Simulation summary

HSE06 run on CaGaH5 in F-43m, No. 216 finished: V/N = 9.8 Å³/atom
OFR2 run on chalcopyrite AgInSe2 finished: V/N = 27.4 Å³/atom [measured: volume 27.00 Å³/atom (diffraction)]
PET-OMat-S (machine-learned potential) run on Nb2PtAu in I4/mmm, No. 139 finished: V/N = 17.0 Å³/atom
r2SCAN run on Cs3Ag3Sb2 in R-3m, No. 166 finished: V/N = 37.8 Å³/atom
SCAN run on TiCuAl5 in P4/mmm, No. 123 finished: V/N = 15.5 Å³/atom
HSE06 run on La3Zn2Ga in P4/mmm, +0.75% biaxial strain in the (100) plane finished: V/N = 27.2 Å³/atom
HSE06 run on Sr4Pd4SbAs3 in Imm2, No. 44 finished: V/N = 24.7 Å³/atom
optB86b-vdW run on AuAg2In in I4/mmm, No. 139 finished: V/N = 18.3 Å³/atom
PBEsol run on YWN3 in R3c, No. 161 finished: V/N = 12.0 Å³/atom
SevenNet-0 (machine-learned potential) run on LaPtAs in I41md, +1.5% biaxial strain in the (110) plane finished: V/N = 23.2 Å³/atom
r2SCAN run on RbLiZnO2 in I-4m2, No. 119 finished: V/N = 14.0 Å³/atom
HSE06 run on CsMgTlF4 in I4mm, No. 107 finished: V/N = 18.3 Å³/atom
vdW-DF3-opt2 run on PtCoO2 delafossite finished: V/N = 10.3 Å³/atom
SevenNet-0 (machine-learned potential) run on Sr2GeO4 in Fddd, No. 70 finished: V/N = 16.6 Å³/atom
r2SCAN run on Al3PAs2 in Imm2, No. 44 finished: V/N = 22.0 Å³/atom
PET-MAD-S 1.6 (machine-learned potential) run on Ca3As2 in P-3m1 (remark: doubtful: it relaxed to a cell whose proportions differ from the given one's by over 8%) finished: V/N = 28.5 Å³/atom